Calculated properties

| Compound | Symmetry | System | Method | Remark | Result | observed |
|---|---|---|---|---|---|---|
| In₂GeSiO₇ | No. 8 | +2.4% biaxial strain parallel to (010) | DFT-PBE | - | first-shell O bond distance (max.) 1.777 Å; ε_⊥ (normal to the (010) plane) -2.606 % | - |
| La₂YAlO₆ | No. 156 | - | MACE-MPA-0+D3(BJ) (machine-learned potential) | - | lowest optical-branch frequency at the BZ center (negative for an imaginary mode) -223.2 cm^-1 | - |
| ordered Ta₀.₅Nb₁.₅CN | No. 25 | - | DFT-PBE | doubtful: the k-mesh, or the interpolation on it, may be too coarse | near-Fermi-level density of states (DOS, window half-width ≈ 0.2 eV) 0.457 states/eV per atom | - |
| Co2SiO4 | Fd-3m | +2% uniaxial strain along [001] | DFT-PBE | - | near-Fermi-level density of states (DOS, window half-width ≈ 0.4 eV) 0.600 states/eV per atom; spin polarization around the Fermi energy -97.79 %; largest single-site spin moment (m_max) 2.594 μ_B; energy difference ΔE with respect to the unstrained lattice 2.380 meV per atom; uniaxial stress σ (positive in tension) 4.050 GPa | unstrained Co2SiO4 (Pnma): ordered moment 3.9 μB (for Co, 4.2 K, Co1 (4a) site, neutron diffraction) |
| MgHgSe2 | R3m | +0.8% biaxial strain in the (0001) plane | MACE-MPA-0 (machine-learned potential) | - | V/N 29.3 Å3/atom | - |
| NbMoS₃Se | No. 156 | - | DFT (LDA) | - | near-Fermi-level density of states (DOS, window half-width ≈ 0.2 eV) 0.465 states/eV per atom | - |
| SrTiO3 | Pm-3m | on the lattice of SrZrO3 | DFT-PBEsol | without LO-TO splitting | highest Γ-point phonon frequency 414 cm^-1 | unstrained SrTiO3 (cubic perovskite, Pm-3m): highest zone-centre phonon 546.1 cm⁻¹ (single crystal, 300 K, FTIR reflectivity) |
| Pd₄FePt₃ | No. 139 | - | DFT-r2SCAN | doubtful | electronic DOS g(E_F) 1.060 states/eV per atom; spin polarization around the Fermi energy -39.66 % | - |
| CsKHfF₆ | No. 156 | - | DFT-PBEsol | - | formation energy -3.46 eV atom⁻¹ | - |
| AgCuBr2 | R3m | - | DFT-PBE | - | lattice constant a 4.177 Å; unit-cell edge length c 21.43 Å; density 5.096 g cm⁻³; nearest-neighbor distance averaged over all atoms 2.533 Å; shortest Ag–neighbor distance in the first coordination shell 2.681 Å; first-shell Ag bond distance (max.) 2.720 Å | - |
| tetragonal perovskite PbTiO₃ | - | ε_biax = +2.4% in the (100) plane, all other strains zero | DFT-PBE | - | nearest-neighbor distance averaged over all atoms 1.996 Å; shortest Ti–neighbor distance in the first coordination shell 1.734 Å; first-shell Ti bond distance (max.) 1.734 Å | - |
| GeBi₂Te₄ | - | ultrathin sheet, uniaxial strain of -1% in the sheet plane, transverse to the shortest primitive vector | HSE06@PBE | doubtful | CBM depth below vacuum 4.08 eV | - |
| Si2GeSn | P-4m2 | -0.5% biaxial strain in the (110) plane | DFT-r2SCAN | - | lowest optical-branch frequency at the BZ center (negative for an imaginary mode) 85.58 cm^-1 | - |
| 8H-SiC | No. 186 | uniaxially strained by -1.5% along [11-20] | DFT-r2SCAN | - | hole conductivity effective mass (directional harmonic mean) 0.633 m_e | unstrained SiC (α, P63mc): hole mass 1 m_e (weighted average) |
| ordered Ga₀.₅Al₀.₅Bi | No. 115 | - | PBE+D3 | - | V/N 32.7 Å3/atom | - |
| inverse perovskite Sr₃SnO | - | - | MACE-MPA-0 (machine-learned potential) | - | V/N 27.5 Å3/atom | - |
| AuCuIn2Sn4 | P-3m1 | -0.8% biaxial strain in the (10-10) plane | DFT-r2SCAN | - | V/N 24.8 Å3/atom | - |
| Ge₃BiGaTe₆ | No. 160 | +1.2% biaxial strain parallel to (0001) | vdW-DF-cx | doubtful: the average over energy may be far from the value at the Fermi level itself, and can even change the other way | near-Fermi-level density of states (DOS, window half-width ≈ 0.4 eV) 0.367 states/eV per atom | - |
| beta-Y₂Si₂O₇ | No. 12 | uniaxially strained by +3% along [001] | DFT-PBEsol | - | V/N 13.1 Å3/atom | unstrained Y2Si2O7 (C2/m): volume 12.91 Å³/atom (100 K, diffraction) |
| ordered RbCaCl₂.₅Br₀.₅ | No. 65 | lattice fixed to that of Cs₂Ca₂Cl₅Br | rev-vdW-DF2 | - | calculated smallest valence-to-conduction band gap at the same k-point 4.477 eV | - |
| ordered Cd₀.₅Hg₀.₅Te | No. 156 | - | DFT-PBEsol | - | V/N 34.2 Å3/atom | - |
| rhombohedral graphite (C) | No. 166 | initialized in the C2/m phase | rev-vdW-DF2 | - | bulk modulus 159 GPa | C (diamond, Fd-3m): bulk modulus 443 GPa |
| ordered In₀.₂₅Al₀.₇₅N | No. 6 | - | PET-OMat-S (machine-learned potential) | - | V/N 11.9 Å3/atom | - |
| CoNiSi₄ | No. 123 | - | DFT-PBEsol | - | lattice constant a 3.784 Å; unit-cell edge length c 5.333 Å; density 5.000 g cm⁻³; nearest-neighbor distance averaged over all atoms 2.307 Å | - |